Calculated properties

compound, space group, method, result, observed
Zn3InAlO6, "R3m, no. 160", Boltzmann equation in r²SCAN, "share of the lattice thermal conductivity that is tunnelling between modes at 300 K by the Boltzmann equation in r2SCAN 1.00 %; ratio of the best direction's lattice thermal conductivity to the worst's at 300 K by the Boltzmann equation in r2SCAN 2.06; lattice thermal conductivity in its worst direction at 300 K by the Boltzmann equation in r2SCAN 14.87 W/(m K); mean width of the phonons, as a share of their frequency, at 300 K by the Boltzmann equation in r2SCAN 1.00 %; mean lattice thermal conductivity at 300 K by the Boltzmann equation in r2SCAN 25.35 W/(m K); mean lattice thermal conductivity in r2SCAN at 300 K in grains of 20 nm 6.37 W/(m K)", -
Li7TaO6, "R3, no. 146", Boltzmann equation in r²SCAN, "share of the lattice thermal conductivity that is tunnelling between modes at 300 K by the Boltzmann equation in r2SCAN 19.30 %; ratio of the best direction's lattice thermal conductivity to the worst's at 300 K by the Boltzmann equation in r2SCAN 1.38; lattice thermal conductivity in its worst direction at 300 K by the Boltzmann equation in r2SCAN 3.40 W/(m K); mean width of the phonons, as a share of their frequency, at 300 K by the Boltzmann equation in r2SCAN 4.42 %; mean lattice thermal conductivity in r2SCAN at 300 K 3.83 W/(m K)", -
Ag2Ga2Se3S, C2, Boltzmann equation in r²SCAN, "share of the lattice thermal conductivity that is tunnelling between modes at 300 K by the Boltzmann equation in r2SCAN 24.90 %; ratio of the best direction's lattice thermal conductivity to the worst's at 300 K by the Boltzmann equation in r2SCAN 1.22; lattice thermal conductivity in its worst direction at 300 K by the Boltzmann equation in r2SCAN 0.45 W/(m K); mean width of the phonons, as a share of their frequency, at 300 K by the Boltzmann equation in r2SCAN 5.13 %; mean lattice thermal conductivity at 300 K by the Boltzmann equation in r2SCAN 0.51 W/(m K)", -
NiTeO4, P21/c, Boltzmann equation in r²SCAN, "share of the lattice thermal conductivity that is tunnelling between modes at 300 K by the Boltzmann equation in r2SCAN 1.16 %; mean width of the phonons, as a share of their frequency, at 300 K by the Boltzmann equation in r2SCAN 0.92 %", -
PrRhBr, P-3m1, Boltzmann equation in r²SCAN+rVV10, "share of the lattice thermal conductivity that is tunnelling between modes at 300 K by the Boltzmann equation in r2SCAN 1.72 %; mean width of the phonons, as a share of their frequency, at 300 K by the Boltzmann equation in r2SCAN 1.38 %", -
β-NbON, -, Boltzmann equation in r²SCAN, "share of the lattice thermal conductivity that is tunnelling between modes at 300 K by the Boltzmann equation in r2SCAN 1.98 %; ratio of the best direction's lattice thermal conductivity to the worst's at 300 K by the Boltzmann equation in r2SCAN 1.09; lattice thermal conductivity in its worst direction at 300 K by the Boltzmann equation in r2SCAN 18.84 W/(m K); mean width of the phonons, as a share of their frequency, at 300 K by the Boltzmann equation in r2SCAN 1.02 %; mean lattice thermal conductivity in r2SCAN at 300 K 19.7 W/(m K)", -
ordered Hf0.5Zr0.5O2, "P21/c, no. 14", Boltzmann equation in r²SCAN, "share of the lattice thermal conductivity that is tunnelling between modes at 300 K by the Boltzmann equation in r2SCAN 2.87 %; ratio of the best direction's lattice thermal conductivity to the worst's at 300 K by the Boltzmann equation in r2SCAN 1.33; lattice thermal conductivity in r2SCAN at 300 K in the worst direction 12.9 W/(m K); mean width of the phonons, as a share of their frequency, at 300 K by the Boltzmann equation in r2SCAN 1.77 %; mean lattice thermal conductivity at 300 K by the Boltzmann equation in r2SCAN 14.45 W/(m K)", -
H-LaBO3, "P21/m, no. 11", Boltzmann equation in r²SCAN, "share of the lattice thermal conductivity that is tunnelling between modes at 300 K by the Boltzmann equation in r2SCAN 15.00 %; ratio of the best direction's lattice thermal conductivity to the worst's at 300 K by the Boltzmann equation in r2SCAN 1.84; lattice thermal conductivity in its worst direction at 300 K by the Boltzmann equation in r2SCAN 1.74 W/(m K); mean width of the phonons, as a share of their frequency, at 300 K by the Boltzmann equation in r2SCAN 5.70 %; mean lattice thermal conductivity in r2SCAN at 300 K 2.49 W/(m K)", -
Sr6HfO8, Fm-3m, Boltzmann equation in r²SCAN, "share of the lattice thermal conductivity that is tunnelling between modes at 300 K by the Boltzmann equation in r2SCAN 6.78 %; ratio of the best direction's lattice thermal conductivity to the worst's at 300 K by the Boltzmann equation in r2SCAN 1.00; lattice thermal conductivity in r2SCAN at 300 K in the worst direction 4.83 W/(m K); mean width of the phonons, as a share of their frequency, at 300 K by the Boltzmann equation in r2SCAN 2.75 %; mean lattice thermal conductivity at 300 K by the Boltzmann equation in r2SCAN 4.83 W/(m K)", -
chalcopyrite CuGaTe2, -, Boltzmann equation in r²SCAN, "share of the lattice thermal conductivity that is tunnelling between modes at 300 K by the Boltzmann equation in r2SCAN 1.25 %; ratio of the best direction's lattice thermal conductivity to the worst's at 300 K by the Boltzmann equation in r2SCAN 1.00; lattice thermal conductivity in its worst direction at 300 K by the Boltzmann equation in r2SCAN 11.74 W/(m K); mean width of the phonons, as a share of their frequency, at 300 K by the Boltzmann equation in r2SCAN 1.01 %; mean lattice thermal conductivity in r2SCAN at 300 K 11.8 W/(m K)", "thermal conductivity = 5.5 W/(m K) (polycrystal, 97% dense, 300 K, absolute steady-state method)"
SmBS3, "Pna21, no. 33", Boltzmann equation in r²SCAN, "share of the lattice thermal conductivity that is tunnelling between modes at 300 K by the Boltzmann equation in r2SCAN 11.00 %; ratio of the best direction's lattice thermal conductivity to the worst's at 300 K by the Boltzmann equation in r2SCAN 1.57; lattice thermal conductivity in its worst direction at 300 K by the Boltzmann equation in r2SCAN 1.33 W/(m K); mean width of the phonons, as a share of their frequency, at 300 K by the Boltzmann equation in r2SCAN 2.80 %; mean lattice thermal conductivity in r2SCAN at 300 K 1.7 W/(m K)", -
Ba2ZnSb2, "Ibam, no. 72", Boltzmann equation in r²SCAN+rVV10, "share of the lattice thermal conductivity that is tunnelling between modes at 300 K by the Boltzmann equation in r2SCAN 5.97 %; ratio of the best direction's lattice thermal conductivity to the worst's at 300 K by the Boltzmann equation in r2SCAN 1.44; lattice thermal conductivity in its worst direction at 300 K by the Boltzmann equation in r2SCAN 1.36 W/(m K); mean width of the phonons, as a share of their frequency, at 300 K by the Boltzmann equation in r2SCAN 1.71 %; mean lattice thermal conductivity at 300 K by the Boltzmann equation in r2SCAN 1.67 W/(m K)", -
SrZn2(AsO4)2, "P21/c, no. 14", Boltzmann equation in r²SCAN, "share of the lattice thermal conductivity that is tunnelling between modes at 300 K by the Boltzmann equation in r2SCAN 29.39 %; ratio of the best direction's lattice thermal conductivity to the worst's at 300 K by the Boltzmann equation in r2SCAN 1.51; mean width of the phonons, as a share of their frequency, at 300 K by the Boltzmann equation in r2SCAN 3.65 %", -
Cd2ZnSe3, "Imm2, no. 44", Boltzmann equation in r²SCAN+rVV10, "share of the lattice thermal conductivity that is tunnelling between modes at 300 K by the Boltzmann equation in r2SCAN 1.94 %; ratio of the best direction's lattice thermal conductivity to the worst's at 300 K by the Boltzmann equation in r2SCAN 1.17; lattice thermal conductivity in its worst direction at 300 K by the Boltzmann equation in r2SCAN 4.71 W/(m K); mean width of the phonons, as a share of their frequency, at 300 K by the Boltzmann equation in r2SCAN 2.32 %; mean lattice thermal conductivity at 300 K by the Boltzmann equation in r2SCAN 5.08 W/(m K)", "Cd2ZnSe3 (alloy, P63mc): thermal conductivity = 2.449 W/(m K) (295 K, photopyroelectric diffusivity and effusivity)"
CuPt-ordered In0.5Ga0.5P, "R3m, no. 160", Boltzmann equation in r²SCAN, "share of the lattice thermal conductivity that is tunnelling between modes at 300 K by the Boltzmann equation in r2SCAN 0.00 %; ratio of the best direction's lattice thermal conductivity to the worst's at 300 K by the Boltzmann equation in r2SCAN 1.08; lattice thermal conductivity in its worst direction at 300 K by the Boltzmann equation in r2SCAN 42.46 W/(m K); mean width of the phonons, as a share of their frequency, at 300 K by the Boltzmann equation in r2SCAN 0.50 %; mean lattice thermal conductivity at 300 K by the Boltzmann equation in r2SCAN 44.79 W/(m K); mean lattice thermal conductivity in r2SCAN at 300 K in grains of 20 nm 5.1 W/(m K)", -
wurtz-kesterite Ag2ZnSiS4, -, Boltzmann equation in r²SCAN+rVV10, "share of the lattice thermal conductivity that is tunnelling between modes at 300 K by the Boltzmann equation in r2SCAN 23.22 %; ratio of the best direction's lattice thermal conductivity to the worst's at 300 K by the Boltzmann equation in r2SCAN 1.10; lattice thermal conductivity in its worst direction at 300 K by the Boltzmann equation in r2SCAN 0.55 W/(m K); mean width of the phonons, as a share of their frequency, at 300 K by the Boltzmann equation in r2SCAN 4.06 %; mean lattice thermal conductivity in r2SCAN with dispersion forces at 300 K 0.571 W/(m K)", -